[PW91] Ba1 Ga2 H2 (space group P3̄m1): density of states within about 0.2 eV of the Fermi level = 0.050 states/eV per atom
[PBE] PdNiAuZn (space group F-43m): mean Fermi velocity = 4.999 10⁵ m/s
[r²SCAN] Ga1 Mn3 (space group Pm), +0.75% biaxial strain parallel to (001): density of states within about 0.2 eV of the Fermi level = 0.802 states/eV per atom, largest spin moment on one atom = 3.107 μB [measured: unstrained Ga1 Mn3 (I4/mmm): ordered moment 3 μB (powder, for Mn, neutron diffraction)]
[MACE-MPA-0 (machine-learned potential)] Al1 Au1 Se1 Te1 (space group P4/nmm): shear modulus (Hill average) = 14.40 GPa, Young's modulus (Hill average) = 38.88 GPa
[PBEsol] Pb3ZrTi2O9 (space group Cmmm): mean electron mass = 0.68 electron masses
[PBE] Al1 N6 Sc2 Y3 (space group P3m1), -3% biaxial strain parallel to (0001): volume = 12.0 Å³ per atom
[PBE] La3 Lu1 O6 (space group P3m1): density = 7.300 g/cm³, mean distance to the nearest neighbour = 2.354 Å, lattice constant a = 3.856 Å, lattice constant c = 12.15 Å, mean distance from the Lu site to its 4 nearest neighbours = 2.234 Å
[PBEsol] Cr1 Li4 Mo1 O8 (space group Amm2), under uniaxial strain of -0.8% in the [010] direction: volume = 11.1 Å³ per atom
[PBE] Hg5Se2Te3 (space group R3m): volume = 34.7 Å³ per atom
[PBEsol] Ce2 O6 Sc1 Y1 (space group P3m1): lattice constant a = 3.679 Å, lattice constant c = 11.52 Å, density = 6.271 g/cm³, mean distance to the nearest neighbour = 2.230 Å, shortest distance from O to its first shell of neighbours = 2.021 Å, longest distance from O to its first shell of neighbours = 3.029 Å
[GW (G0W0@PBE)] Al1 N2 Y1 (space group P3m1): calculated smallest direct gap = 3.238 eV
[PBE] Co3 Si1 Ta2 (space group P6₃/mmc): energy of formation = -0.50 eV per atom
[MACE-MPA-0 (machine-learned potential)] Hf2 K1 O6 Y1 (space group P4/mmm): volume = 13.7 Å³ per atom
[LDA] 1T-nickel ditelluride (space group P3̄m1), +2% biaxial strain parallel to (0001) (remark: without LO-TO splitting): top optical phonon = 216 cm⁻¹
[r2SCAN+D3(BJ)] 3R-WS2 (space group R3m), -0.75% biaxial strain in the (0001) plane (remark: without LO-TO splitting): top optical phonon = 443 cm⁻¹ [measured: WS2 (P63/mmc): highest zone-centre phonon 438 cm⁻¹ (at 300 K, by infrared reflectance, on a pressed pellet)]
[r²SCAN] Hg2 Pt1 (space group P4/mmm), under uniaxial strain of +1.5% in the [110] direction: volume = 22.6 Å³ per atom [measured: unstrained Hg2 Pt1 (P4/mmm): volume 21.33 Å³/atom (diffraction)]
[HSE06@PBE] Al2 Hf1 O6 Sr1 (space group P4/mmm): calculated smallest direct gap = 4.669 eV
[PBEsol] C3 N1 Zr4 (space group Pm3̄m): density = 6.884 g/cm³, mean distance to the nearest neighbour = 2.321 Å, lattice constant a = 4.643 Å, mean distance from the Zr site to its 6 nearest neighbours = 2.321 Å
[PBE+D3(BJ)] S1 Sb2 Se1 Te1 (space group R3m): lowest optical phonon at the zone centre (negative if imaginary) = 49.88 cm⁻¹
[PBEsol] SnGeSTe (space group R3m), -3.6% biaxial strain in the (0001) plane: lattice constant a = 3.964 Å, lattice constant c = 21.42 Å, density = 6.000 g/cm³, mean distance to the nearest neighbour = 2.746 Å, shortest distance from Sn to its first shell of neighbours = 2.706 Å, longest distance from Sn to its first shell of neighbours = 2.706 Å
[PBE] Ca1 Pb1 Te2 (space group P4/mmm), +2.4% equibiaxial strain in (001), other strain components zero: hole mass (harmonic mean over directions) = 0.185 m_e, energy relative to the unstrained cell = 11.48 meV/atom, mean in-plane stress, positive in tension = 2.111 GPa
[LDA+U] CdCl2-type nickel dichloride (space group R3̄m): largest spin moment on one atom = 1.608 μB [measured: ordered moment 2.11 μB (for Ni)]
[rSCAN] Li3Cu5 (space group P3m1): density of states within about 0.2 eV of the Fermi level = 0.316 states/eV per atom
[PBE] Ge2 La1 Pd2 (space group I4/mmm), under an applied pressure of 2 GPa: volume = 19.5 Å³ per atom
[HSE06@PBE] ordered InSe₀.₇₅S₀.₂₅ (space group P3m1): calculated smallest direct gap = 1.076 eV
[AM05] Ca1 La1 Mo1 O6 Tl1 (space group F4̄3m): mean electron mass = 0.83 electron masses
[PBE] SnSi5C4Ge2 (space group P3m1), -2.4% uniaxial strain along [1-100] (remark: doubtful): energy relative to the unstrained cell = 3.511 meV/atom
[MACE-MPA-0+D3(BJ) (machine-learned potential)] ordered W₀.₂₅Mo₀.₇₅S₂ (space group Imm2), -1.5% equibiaxial strain in (010), other strain components zero: energy relative to the unstrained cell = 9.655 meV/atom, mean in-plane stress, positive in tension = -6.022 GPa
[GFN1-xTB (tight binding)] Ge2 Si1 (space group P3m1): volume = 23.5 Å³ per atom
[PBE0@PBE] chalcopyrite AGS, +2% biaxial strain parallel to (001): calculated band gap = 2.65 eV [measured: unstrained AgGaS2 (I-42d): band gap 2.73 eV (direct)]
[r2SCAN+rVV10] As1 Br1 Mo1 (space group R3m) (remark: without LO-TO splitting): top optical phonon = 315 cm⁻¹
[HSE03] rutile-type vanadium difluoride, -0.5% biaxial strain parallel to (001): net moment = 1.00 μB per atom